{"formula": "Tb4Se5", "sg": "I4/m", "xc": "DFT (r2SCAN)", "volumetric mass density [g cm⁻³]": 7.24, "E_hull (compound itself excluded from the hull) [meV/atom]": 8, "density of states at the Fermi energy [per eV per atom]": 0.33}
{"formula": "NiBaO2", "sg": "Cmcm", "xc": "r²SCAN+U", "volume per atom [Å³/atom]": 15.7, "measured": "volume = 15.66 Å³/atom (diffraction)"}
{"formula": "Hf2Sb3Te", "sg": "Cm", "xc": "r²SCAN+rVV10", "magnetization M [μ_B/atom]": 0.00}
{"formula": "SrGeSe2", "sg": "P21/c", "xc": "DFT (r2SCAN)", "elastic shear modulus [GPa]": 13, "E [GPa]": 35}